| Compound | Space group | Case | expt. | Functional | Remark | Result |
|---|---|---|---|---|---|---|
| PtRuNi2Ge4 | Pm | - | - | PBEsol | doubtful: it relaxed to a cell whose proportions differ from the given one's by over 8% | cell volume per atom 14.5 Å³ per atom |
| dhcp palladium | - | - | - | PBE | doubtful | density of states within about 0.4 eV of the Fermi energy 1.714 states/eV per atom |
| InGaSSe | - | 2D sheet, 180°-twisted bilayer with Se in the hollow position | - | LDA | - | electron affinity 4.92 eV |
| WSTe | - | 2D sheet, 2L, parallel, top-layer S over bottom-layer W | - | PBE | doubtful | workfunction 3.06 eV |
| zirconium titanium bromide (ZrTiBr2) | - | 2D sheet, 2L, parallel, top-layer Br over bottom-layer Ti | - | PBE+D3(BJ) | - | cell parameter a 3.339 angstrom; mean nearest-neighbour distance 2.686 angstrom; vertical distance between the top and bottom atoms 15.39 angstrom; distance between the centres of the two layers 9.325 angstrom |
| Hf3ZrC2N2 | Pm | - | - | PET-MAD-S 1.6 (machine-learned potential) | - | formation energy from the elements -1.60 eV atom⁻¹ |
| rhombohedral tantalum niobium vanadium carbide (TaNbVC2) | R3m | - | - | r2SCAN | - | cell parameter a 3.093 angstrom; c 21.66 angstrom; density 9.681 g/cm³; mean nearest-neighbour distance 2.143 angstrom; average distance from Nb to its 3 nearest neighbors 2.144 angstrom |
| TiSeS | P-3m1 | 4 + 4 superlattice | - | rev-vdW-DF2 | - | cell volume per atom 20.2 Å³ per atom |
| monoclinic Ru2NiPtGeSi3 | Pm | 1/1 SL | - | WC | - | density of states within about 0.4 eV of the Fermi energy 0.298 states/eV per atom |
| Cu2NiSn | Cmcm | - | Cu2NiSn (alloy, Fm-3m): formation enthalpy = -56.39 kJ/mol (298 K, tin solution drop calorimetry) | PBE | - | formation energy from the elements -0.06 eV atom⁻¹ |
| AsSbSe2Te | - | sheet, two layers, parallel, Se over Se | - | r2SCAN | - | calculated VBM–CBM gap 0.56 eV |
| monoclinic Rb2Li2SeS | P21/m | 4/4 SL | - | r2SCAN | - | cell volume per atom 25.0 Å³ per atom |
| Ba2Bi | I4/mmm | - | - | WC | - | density of states within about 0.4 eV of the Fermi energy 0.679 states/eV per atom |
| BiSbSe2Te | - | sheet, two layers, turned 180°, Se over Sb | - | PBE0@PBE | - | IP 5.73 eV |
| PdPtCd4Zn2 | Pmm2 | 2 + 2 superlattice | - | PBE | - | density 10.23 g/cm³; mean nearest-neighbour distance 2.820 angstrom; cell parameter a 3.027 angstrom; b-axis lattice constant 4.638 angstrom; c 20.39 angstrom; average distance from Pt to its 12 nearest neighbors 2.927 angstrom |
| hexagonal lanthanum digermanide (LaGe2) | P6/mmm | - | - | PBE | - | density of states within about 0.4 eV of the Fermi energy 0.611 states/eV per atom |
| trigonal indium aluminum gallium antimonide (In4AlGaSb6) | P3m1 | 1/1 SL | - | r2SCAN | doubtful: it includes the strain energy of another functional's geometry | formation energy from the elements -0.22 eV atom⁻¹ |
| kesterite-type CZTSe | - | - | formation enthalpy = -391.91 kJ/mol (298 K, calorimetry from elements) | PBEsol | - | formation energy from the elements -0.37 eV atom⁻¹ |
| trigonal Ti4Ta2AlCrC4 | P-3m1 | 2/2 SL | - | PBEsol | - | density of states within about 0.4 eV of the Fermi energy 0.447 states/eV per atom; DOS spin polarization near EF 2.82 %; largest on-site spin moment 2.296 μ_B |
| tetragonal Mg4SiGe | P4/nmm | 2/2 SL | - | PBEsol | - | bulk modulus 55 GPa |
| hexagonal LiTaNCl | P-6m2 | - | - | r2SCAN+rVV10 | - | calculated VBM–CBM gap 0.00 eV |
| vanadium disulfide (VS2) | - | 2D sheet, bilayer, parallel stacking, S over S | - | PBEsol | - | density of states within about 0.2 eV of the Fermi energy 0.690 states/eV per atom |
| SnPbCSi | Pm | 4 + 4 superlattice | - | r2SCAN | - | average distance from Sn to its 4 nearest neighbors 2.420 angstrom; average distance from Pb to its 4 nearest neighbors 2.497 angstrom |
| hexagonal V-Mn-Sn-Pb compound V3Mn3SnPb | P-6m2 | 1/1 SL | - | PBE | - | density of states within about 0.4 eV of the Fermi energy 0.848 states/eV per atom; DOS spin polarization near EF 20.49 %; largest on-site spin moment 1.290 μ_B |
| In2NaLiO2 | P4/mmm | 1 + 1 superlattice | - | PBE | - | calculated VBM–CBM gap 0.00 eV |
| MoWGe2Si2 | Aem2 | 2 + 2 superlattice | - | MACE-MPA-0 (machine-learned potential) | - | cell volume per atom 14.4 Å³ per atom |
| tetragonal Sn2Pb2Se2TeS | P4/mmm | 3/3 SL | - | PET-OMat-S (machine-learned potential) | - | formation energy from the elements -0.42 eV atom⁻¹ |
| WSeTe | - | 2D sheet | - | r2SCAN | doubtful: it includes the strain energy of another functional's geometry | formation energy from the elements -0.31 eV atom⁻¹ |
| monoclinic Pd-Au-Sn-Bi compound PdAuSn4Bi4 | C2 | 1/1 SL | - | r2SCAN | - | formation energy from the elements -0.01 eV atom⁻¹ |
| CdHgSTe | R3m | - | - | PET-MAD-S 1.6 (machine-learned potential) | - | formation energy from the elements -0.44 eV atom⁻¹ |
| monoclinic HfZrSeSTe2 | Pm | 2/2 SL | - | LDA | - | density of states within about 0.4 eV of the Fermi energy 0.243 states/eV per atom |
| tetragonal copper telluride (Cu3Te2) | P4mm | - | - | r2SCAN | doubtful: it includes the strain energy of another functional's geometry | formation energy from the elements -0.05 eV atom⁻¹ |